DFT results

1. MgS (space group F-43m): revPBE cell parameter a 5.743 Å; vs measured: a = 5.62 Å (zincblende)
2. cubic Li2ZnGe (space group F-43m): DFT-PBEsol V/N 14 Å³/atom; vs measured: volume 14.28 Å³/atom (diffraction)
3. SmPO4 (space group P21/c): r²SCAN+rVV10 low-frequency dielectric constant 11; vs measured: static permittivity 11.1 (ceramic, at microwave frequency)
4. tetragonal Tl2TeBr6 (space group P4/mnc), geometry optimized at the r²SCAN+rVV10 level: G0W0 from r²SCAN calculated band-gap energy 3.2 eV; vs measured: optical gap 2.06 eV (optical)
5. orthorhombic EuGa2Se4 (space group Fddd): HSE06+D3 net spin moment 0.0 μ_B/atom
6. Fe2P-type Pd2Si: optB86b-vdW net spin moment 0.0 μ_B/atom
7. zinc-blende InAs: HSEsol cell parameter a 6.048 Å; vs measured: a = 6.058 Å (cubic)
8. orthorhombic YTiO3: r²SCAN+rVV10 polycrystalline shear modulus G 85.6 GPa, polycrystalline Young's modulus E 225 GPa, Poisson's ratio of a randomly oriented polycrystal 0.312, elastic constant C11 326 GPa, elastic constant C12 155 GPa, elastic constant C13 168 GPa